How well do first-principles methods describe C5H5N3O (P21/c)?

Volume. Calculations give 9.07 Å³/atom with r2SCAN+rVV10. Experiment gives 9.69 Å³/atom (122 K, diffraction) and 9.71 Å³/atom (10 K, diffraction).